{"compound": "ZrWTe₈", "space_group": "P422, #89", "method": "PBEsol", "density of states within about 0.2 eV of the Fermi energy [states/eV per atom]": 0.280}
{"compound": "TiReS2Se2", "space_group": "P3m1", "method": "rVV10", "remark": "doubtful: it includes the strain energy of another functional's geometry", "E_f [eV atom⁻¹]": -0.63}
{"compound": "Ir3Ru2PtSi3", "space_group": "Amm2", "method": "PBE", "density of states within about 0.2 eV of the Fermi energy [states/eV per atom]": 0.769}
{"compound": "InGaS2", "system": "sheet", "method": "HSE06@PBE", "remark": "doubtful", "E_vac − E_VBM [eV]": 6.72}
{"compound": "CdI2-type hafnium diselenide", "method": "PBE+D3(BJ)", "atomic volume [Å³ per atom]": 24.2}
{"compound": "TiSn₂SiO₈", "space_group": "Cmm2, #35", "method": "PBEsol", "electron effective mass [m0]": 1.33}
{"compound": "ordered GaTe₀.₃₇₅Se₀.₃₇₅S₀.₂₅", "space_group": "Cm, #8", "method": "PBE+D3", "electron effective mass [m0]": 0.13}
{"compound": "ferroelectric lithium niobate", "space_group": "R3c, #161", "system": "+1.2% biaxial strain parallel to (11-20)", "observed": "unstrained LiNbO3 (R3c): a = 5.15, c = 13.864 Å (single crystal, congruent composition, Li/Nb = 0.944), density 4.647 g/cm³ (single crystal, congruent composition)", "method": "PBE", "lattice parameter c [Å]": 14.18, "crystallographic density Dx [g/cm³]": 4.434, "average nearest-neighbor distance ⟨dNN⟩ [Å]": 1.923, "smallest first-neighbour distance of oxygen [Å]": 1.876, "maximum distance from O to its first-shell neighbors [Å]": 2.294, "(11-20) out-of-plane strain [%]": -0.720}
{"compound": "bismuth antimonide", "space_group": "P2/c, #13", "system": "+0.5% biaxial strain parallel to (001)", "method": "AM05", "atomic volume [Å³ per atom]": 33.8}
{"compound": "Nb₂CP MAX phase", "method": "r2SCAN", "E_f [eV atom⁻¹]": -0.92}
{"compound": "ordered PbHf₀.₅Ti₀.₅O₃", "space_group": "P4mm, #99", "system": "(001) plane strained biaxially by +1.6%, remaining dimensions unchanged", "method": "PBEsol", "remark": "doubtful", "electron effective mass [m0]": 0.87}
{"compound": "YCu", "space_group": "Pm-3m, #221", "system": "at 4 GPa", "observed": "YCu (B2 (CsCl type), Pm-3m) at ambient pressure: band gap 0 eV (a metal, no gap)", "method": "PBE", "calculated energy band gap [eV]": 0.00}
{"compound": "scandium aluminate perovskite", "space_group": "Pnma, #62", "method": "revPBE", "calculated lowest direct bandgap [eV]": 4.753}
{"compound": "ordered In₀.₂Ga₀.₈As₀.₂Sb₀.₈", "space_group": "R3m, #160", "system": "+2% biaxial strain parallel to (0001)", "method": "PBEsol", "density of states within about 0.2 eV of the Fermi energy [states/eV per atom]": 0.056, "strain energy per atom [meV per atom]": 7.087, "half-trace of the in-plane stress tensor (compression negative) [GPa]": 1.995}
{"compound": "Co₂HfWO₈", "space_group": "Amm2, #38", "method": "HSE06", "remark": "not the ground state", "net spin moment [μB/atom]": 0.67}
{"compound": "anti-NiAs-type niobium nitride", "system": "+1.6% strain applied along the [0001] axis", "observed": "unstrained NbN (P63/mmc): volume 10.55 Å³/atom (diffraction)", "method": "PET-MAD-S 1.6 (machine-learned potential)", "atomic volume [Å³ per atom]": 10.9}